{"formula": "BiTeCl", "sg": "P63mc", "experimental value": "a = 4.245, c = 12.399 Å (hexagonal layered low-pressure phase, single crystal, single-crystal XRD)", "xc": "r2SCAN+D3(BJ)", "lattice constant a [Å]": 4.262, "lattice constant c [Å]": 12.64, "density [g/cm³]": 6.215, "mean distance to the nearest neighbour [Å]": 2.987, "shortest distance from Bi to its first shell of neighbours [Å]": 2.973, "longest distance from Bi to its first shell of neighbours [Å]": 3.013}
{"formula": "Cd3S2Se", "sg": "Cm, #8", "xc": "HSE06", "calculated band gap [eV]": 1.85}
{"formula": "K3BrI2", "sg": "P4/mmm, #123", "xc": "LDA", "formation energy [eV per atom]": -1.86}
{"formula": "magnesium zinc oxide (MgZnO2)", "sg": "P3m1, #156", "xc": "WC", "remark": "doubtful: it includes the strain energy of another functional's geometry", "energy relative to the R3m structure [meV/atom]": -15.37}
{"formula": "post-perovskite CaPtO3", "xc": "LDA", "calculated smallest direct gap [eV]": 1.241}
{"formula": "GeFCl", "sg": "P4/nmm", "xc": "LDA", "hole mass (harmonic mean over directions) [m_e]": 0.660}
{"formula": "CdFe2SiO6", "sg": "P-3m1", "xc": "PBEsol", "density [g/cm³]": 5.469, "mean distance to the nearest neighbour [Å]": 1.873, "lattice constant a [Å]": 3.398, "lattice constant c [Å]": 10.57, "mean distance from the Fe site to its 5 nearest neighbours [Å]": 1.925}
{"formula": "KLaHfTiO6", "sg": "F-43m, #216", "case": "pressure: 12 GPa", "xc": "r2SCAN", "remark": "doubtful", "hole mass (harmonic mean over directions) [m_e]": 1.261}